Simulation summary

## 6H-SiC (P63mc), -1.5% uniaxial strain along [0001]
DFT (PBEsol) results
a-axis lattice constant: 3.089 Å
c-axis lattice parameter: 14.92 Å
ρ_calc: 3.240 g/cm^3
average nearest-neighbor distance: 1.876 Å
minimum first-shell distance around C: 1.874 Å
longest C–neighbour distance in the first coordination sphere: 1.887 Å
experimental value: unstrained SiC (6H, P63mc): a = 3.08, c = 15.12 Å (298 K), density 3.211 g/cm³ (theoretical full density)

## ordered PbHf₀.₅Ti₀.₅O₃ (R3m)
DFT (PBE) results
electron effective mass: 1.36 m0

## Sn2Pb3Si3 (R3m), -1% biaxial strain in the (0001) plane
PET-MAD-S 1.6 (machine-learned potential) results
E_strain: 1.673 meV atom⁻¹
mean in-plane stress (negative in compression): -0.893 GPa

## CoPdGe₂ (Pmm2)
MACE-MPA-0 (machine-learned potential) results
shear modulus (VRH average): 31.52 GPa
modulus of elasticity (Hill average): 87.16 GPa
VRH Poisson's ratio: 0.383

## TaInSr₂O₆ (P4/mmm)
AM05 results
theoretical direct gap E_g,dir: 2.285 eV
experimental value: TaInSr2O6 (P21/c): band gap 3.84 eV (powder, diffuse reflectance)

## Ge2SnTiO6 (P4mm)
DFT (PBE) results
theoretical E_gap: 1.2 eV

## SnSi7 (P-43m), -1% biaxial strain in the (001) plane
PBE0 results
theoretical E_gap: 1.5 eV

## NiAs-type chromium monoantimonide, spins ferromagnetic
DFT (r2SCAN) results
total magnetic moment per atom: 1.5 μB per atom

## ordered LiTa₀.₅Nb₀.₅O₃ (Amm2), at 20 GPa
DFT (PBEsol) results
longest Nb–neighbour distance in the first coordination sphere: 1.943 Å
ΔV/V_0: -19.15 %

## magnesium metagermanate (I4/mcm), at 7.5 GPa
DFT-LDA results
remark: doubtful
reciprocal of the direction-averaged inverse hole effective mass: 2.075 m0

## hcp Cu (P63/mmc), +2% biaxial strain in the (0001) plane
EAM (force field) results
remark: without LO-TO splitting
highest phonon wavenumber at q = 0 (without LO–TO splitting): 265 cm⁻¹

## zirconium orthogermanate (P-4m2), on the lattice of ZrTiO4
LAK results
theoretical direct gap E_g,dir: 1.480 eV

## KLiSe (P4/nmm), +0.8% uniaxial strain along [100]
DFT (PBEsol) results
c-axis lattice parameter: 7.162 Å
ρ_calc: 2.895 g/cm^3
average nearest-neighbor distance: 2.844 Å
minimum first-shell distance around Li: 2.620 Å
longest Li–neighbour distance in the first coordination sphere: 2.638 Å
⟨ε_⊥⟩: -0.188 %
experimental value: unstrained KLiSe (P4/nmm): a = 4.517, c = 7.241 Å (diffraction)

## HfZr2Nb2N5 (R3m), at 12 GPa
DFT (r2SCAN) results
a-axis lattice constant: 3.145 Å
c-axis lattice parameter: 38.47 Å
ρ_calc: 9.325 g/cm^3
average nearest-neighbor distance: 2.210 Å
minimum first-shell distance around Hf: 2.195 Å
longest Hf–neighbour distance in the first coordination sphere: 2.220 Å

## CsCl-type MnHg, +1% uniaxial strain along [001]
DFT (PBEsol) results
theoretical E_gap: 0.0 eV
experimental value: unstrained MnHg (Pm-3m): band gap 0 eV (metallic, no gap)

## NiFeN (P4/mmm)
DFT (PBEsol) results
density of states N(E) averaged over approximately E_F ± 0.2 eV: 0.735 states/eV per atom
average band velocity magnitude at E_F: 2.738 10⁵ m/s
spin polarisation in the vicinity of the Fermi level: -12.99 %
largest on-site spin moment: 2.096 Bohr magnetons

## Al₂Co (P-3m1), at 8 GPa
DFT-LDA results
total magnetic moment per atom: 0.0 μB per atom

## VNbN₂ (Pmm2), -0.5% uniaxial strain along [100]
MACE-MPA-0 (machine-learned potential) results
E_strain: 0.316 meV atom⁻¹
uniaxial stress (tension positive): -2.073 GPa

## Ni₂PtCoSi₄ (Pm), -1.2% biaxial strain in the (001) plane
DFT-LDA results
density of states N(E) averaged over approximately E_F ± 0.2 eV: 0.262 states/eV per atom
E_strain: 3.968 meV atom⁻¹
mean in-plane stress (negative in compression): -4.348 GPa

## HfPbBa₂O₆ (P4/mmm)
DFT (r2SCAN) results
remark: doubtful
electron effective mass: 0.28 m0

## ordered CdS₀.₁₂₅Se₀.₁₂₅Te₀.₇₅ (Pmm2), +1% biaxial strain in the (100) plane
DFT (PBE) results
average volume per atom: 34 A^3/atom

## β-Ag2Te (P21/c), -1.5% biaxial strain in the (010) plane
DFT (PBEsol) results
longest Ag–neighbour distance in the first coordination sphere: 3.124 Å
lattice strain Δd/d_0 of the (010) planes: 1.815 %

## Zr4CAs4 (I4/mmm)
DFT (PBEsol) results
remark: without LO-TO splitting
highest phonon wavenumber at q = 0 (without LO–TO splitting): 370 cm⁻¹

## Re2S2SeTe, sheet
DFT-LDA results
remark: doubtful
work function φ: 3.9 eV